DFT results

AcBa2NbO6 in R-3 | r2SCAN | volume: 16.8 Å³/atom
P6S2Si7 in P2/m | r2SCAN | volume: 24.0 Å³/atom
VFeAs2 in Pmn21 | r2SCAN | volume: 14.9 Å³/atom
CaRuSi in P4/nmm | PBE | volume: 20.3 Å³/atom
Cu2Mg3S4 in R-3m | r2SCAN | volume: 16.4 Å³/atom
Cl7Pb2Tl in P2_1/m | r²SCAN+rVV10 | volume: 27.6 Å³/atom
ClTi in R-3m | r²SCAN+rVV10 | volume: 18.8 Å³/atom
Cs2IBr in P4/mmm | r²SCAN+rVV10 | volume: 42.6 Å³/atom
CrO4Sr in P2_1/m, spin-restricted | r²SCAN+rVV10 | volume: 14.3 Å³/atom; vs expt.: CrO4Sr (P21/c): volume 14.26 Å³/atom (diffraction)
Lu2PtH2 in P-3m1 | r2SCAN | volume: 15.3 Å³/atom
NbO3Rb in R3m | r2SCAN | volume: 13.7 Å³/atom; vs expt.: NbO3Rb (P-1): volume 17.27 Å³/atom (diffraction)
BeSe2Zn in I-42d | r²SCAN+rVV10 | volume: 19.6 Å³/atom
GeNi2PTb in I4mm | r2SCAN | volume: 14.9 Å³/atom
NbRhSb in Pnma | r2SCAN | volume: 17.8 Å³/atom
LaPPt in P-6m2 | r2SCAN | volume: 21.2 Å³/atom
CN7Ti5 in Pmmm | r2SCAN | volume: 11.0 Å³/atom
AlGaO3 in Pna2_1 | r2SCAN | volume: 9.5 Å³/atom
IrOs3Zr2 in Cmcm | r2SCAN | volume: 16.7 Å³/atom
N2SeTi2 in P-3m1, spin-restricted | r²SCAN+rVV10 | volume: 12.7 Å³/atom
AgCdO7Sb2 in Imma | r2SCAN | volume: 12.5 Å³/atom
Cd3I2 in P-3m1 | r²SCAN+rVV10 | volume: 37.4 Å³/atom
AlB2-type MgB2 in P6/mmm | r2SCAN | volume: 9.5 Å³/atom; vs expt.: volume 9.68 Å³/atom (diffraction)
BaO6PbTe in P312 | r²SCAN+rVV10 | volume: 16.4 Å³/atom
Ni2P2Tm in Pnma | r2SCAN | volume: 14.8 Å³/atom
Ni2Sc2Sn in P4/mbm | r2SCAN | volume: 16.8 Å³/atom; vs expt.: volume 17.00 Å³/atom (diffraction)
Cu4HfIn in F-43m | r2SCAN | volume: 14.4 Å³/atom
Po4ScTe2Zr2 in C2/m | r²SCAN+rVV10 | volume: 32.2 Å³/atom
Hg2Nb2O7 in Fd-3m | r2SCAN | volume: 13.1 Å³/atom
CsNiRu2Sb3 in Immm | r²SCAN+rVV10 | volume: 28.2 Å³/atom
OsTa2 in I4/mmm | r2SCAN | volume: 16.6 Å³/atom
Cl13CsLi4Pb2 in P-1 | r²SCAN+rVV10 | volume: 24.2 Å³/atom
CdSmSn in P6_3/mmc | r2SCAN | volume: 26.4 Å³/atom